First-principles data

Q: What does LAK give for tetradymite-type Sb2SeTe2 (under biaxial strain of +1.6% in the (0001) plane)?
A: The calculated band gap is 0.00 eV.
Measurements on unstrained Sb2SeTe2 (R-3m) find a band gap of 0.34 eV (296 K, optical transmission).

Q: What does HSE06 give for SnPbS2 (C2/m, monoclinic) (remark: doubtful: the step to a band edge, which was taken from another method's bands, may not hold here)?
A: The calculated band gap is 0.16 eV.
When SnPbS2 (Pnma) is measured, the optical gap is 1.05 eV.

Q: What does PBEsol give for Li2GeMoO6 (R-3)?
A: The cell volume per atom is 9.5 Å³ per atom.

Q: What does MACE-MPA-0 (machine-learned potential) give for Ru2Au2CdGe (P-6m2)?
A: The cell volume per atom is 16.4 Å³ per atom.

Q: What does PBEsol give for Ga2InScO6 (R3, rhombohedral) (uniaxial strain ε = -1% along [1-100])?
A: The elastic strain energy is 0.808 meV per atom and the σ (uniaxial, tension positive) is -2.232 GPa.

Q: What does PBE give for elpasolite CLYC (uniaxial strain ε = -1.6% along [001]) (remark: without LO-TO splitting)?
A: The top zone-centre optical mode is 268 cm⁻¹.

Q: What does LDA give for PbCd3O4 (I4mm, tetragonal)?
A: The calculated band gap is 0.20 eV.

Task: estimate the PBEsol result for ordered Ta0.5Nb0.5 (P4/nmm, tetragonal) (-3% biaxial strain parallel to (001), zero out-of-plane strain).
Answer: average DOS within approximately ±0.2 eV of the Fermi level 1.356 states/eV per atom

Q: What does PBEsol give for ordered Ge0.125Si0.875 (R3, rhombohedral) (under biaxial strain of +0.8% in the (0001) plane)?
A: The relative change in the (0001) interplanar spacing is -0.461 %.

Q: What does PBE+D3(BJ) give for MoTa3S7Se (P3m1, trigonal) (remark: doubtful)?
A: The average DOS within approximately ±0.4 eV of the Fermi level is 0.480 states/eV per atom.

Q: What does LDA give for Cr2CuAgSe4 (Cm, monoclinic) (under biaxial strain of +2% in the (001) plane)?
A: The largest single-site spin moment (m_max) is 2.845 μB, the elastic strain energy is 6.168 meV per atom and the average of the two in-plane principal stresses (tension taken as positive) is 2.676 GPa.

Q: What does Tersoff (force field) give for ordered Ge0.25Si0.75 (P2/m, monoclinic) (under biaxial strain of -0.8% in the (100) plane)?
A: The elastic strain energy is 1.705 meV per atom and the average of the two in-plane principal stresses (tension taken as positive) is -1.684 GPa.

Q: What does PBEsol give for K4PbI6 (Pbam)?
A: The a-axis lattice constant is 9.886 Å, the b lattice parameter is 20.01 Å, the c lattice constant is 4.511 Å, the density is 4.188 g cm⁻³, the mean nearest-neighbor separation is 3.348 Å and the minimum distance from Pb to its nearest neighbors is 3.211 Å.

Q: What does PBEsol give for a freestanding sheet of GaIn4AlTe3Se3 (+0.75% equibiaxial in-plane strain)?
A: The calculated min. direct gap is 1.649 eV.

Q: What does PET-MAD-S 1.6 (machine-learned potential) give for ordered Ge2.5Sn0.5N4 (I-4, tetragonal)?
A: The G_VRH is 93.90 GPa, the polycrystalline Young's modulus (Hill) is 241.3 GPa, the second-order elastic constant C11 is 262.6 GPa, the second-order elastic constant C12 is 152.7 GPa, the second-order elastic constant C13 is 151.7 GPa and the second-order elastic constant C33 is 249.0 GPa.

Q: What does PBEsol give for Ti2CaBaO6 (Fm-3m, cubic)?
A: The cell volume per atom is 12.0 Å³ per atom.

Q: What does r2SCAN give for CuNiSe2S2 (P2/m, monoclinic)?
A: The calculated band gap is 0.00 eV.

Task: estimate the r2SCAN+D3(BJ) result for Pt3TiSe8 (C2/m, monoclinic) (under biaxial strain of +2.4% in the (100) plane).
Answer: average DOS within approximately ±0.4 eV of the Fermi level 0.281 states/eV per atom, elastic strain energy 10.54 meV per atom and average of the two in-plane principal stresses (tension taken as positive) 3.283 GPa

Task: estimate the PBE result for NiFeBP (Pm, monoclinic) (at 6 GPa).
Answer: cell volume per atom 9.6 Å³ per atom

Q: What does SCAN give for ordered Ta0.5Nb0.5Co3 (P-6m2, hexagonal) (remark: doubtful: the k-mesh, or the interpolation on it, may be too coarse)?
A: The average DOS within approximately ±0.2 eV of the Fermi level is 0.779 states/eV per atom.

Task: estimate the PBE result for AgAuMg2 (Fm-3m, cubic) (remark: doubtful).
Answer: lowest q = 0 optical phonon frequency ν_opt (minus sign if imaginary) 71.91 cm⁻¹

Q: What does revPBE+D3(BJ) give for ordered CdSe0.5Te0.5 (R-3m, rhombohedral)?
A: The cell volume per atom is 24.5 Å³ per atom.

Q: What does LDA give for titanium carbide (P6_3mc, hexagonal)?
A: The cell volume per atom is 11.2 Å³ per atom.
When TiC (Fm-3m) is measured, the volume is 10.13 Å³/atom (diffraction).

Task: estimate the PBEsol result for LuYAl2O6 (Pmma) (Pmma order with 33% unlike pairs).
Answer: E_form -3.37 eV per atom

Q: What does PBE give for a freestanding sheet of magnesium chloride?
A: The a-axis lattice constant is 3.664 Å, the mean nearest-neighbor separation is 2.522 Å and the out-of-plane distance between the outermost atoms is 2.748 Å.

Task: estimate the PBEsol result for WNb3Se8 (Cmmm, orthorhombic) (at 6 GPa).
Answer: cell volume per atom 21.1 Å³ per atom

Q: What does PBEsol give for W2CuPt (Pmm2)?
A: The average DOS within approximately ±0.2 eV of the Fermi level is 0.522 states/eV per atom and the avg. Fermi velocity vF is 4.037 10⁵ m/s.

Task: estimate the AM05 result for a freestanding sheet of mercurous tungstate.
Answer: VBM depth below vacuum 6.27 eV

Q: What does PBE give for rock-salt TiN (Fm-3m)?
A: The second-order elastic constant C44 is 165.1 GPa, the Hill-averaged Poisson ratio is 0.225, the polycrystalline longitudinal sound velocity is 9.905 km/s, the transverse elastic wave velocity in the polycrystal is 5.903 km/s and the elastic-constant Debye temperature TD is 915.1 K.
When it is measured, the C44 is 163 GPa (cubic), the Poisson's ratio is 0.25, the longitudinal speed of sound is 9.4 km/s (Brillouin scattering), the transverse speed of sound is 5.72 km/s (Brillouin scattering) and the Debye temperature is 636 K (B1, calorimetric, computed per mole of metal atoms only, low-temperature specific heat).

Q: What does PBEsol give for ScInO3 (R32, rhombohedral) (sheared by +0.75% between the [1-100] and [0001] axes)?
A: The calculated band gap is 2.83 eV.

Task: estimate the PBE0 result for MoSSe (P-6m2) (+2% biaxial strain in the (0001) plane, other dimensions held).
Answer: calculated band gap 1.37 eV
In the lab, MoSSe (P3m1) shows an optical gap of 1.78 eV (film, 1 layer, 0 K, photoluminescence of the neutral exciton).

Task: estimate the PET-OMat-S (machine-learned potential) result for BiCu2Ag (F-43m, cubic).
Answer: E_form 0.31 eV per atom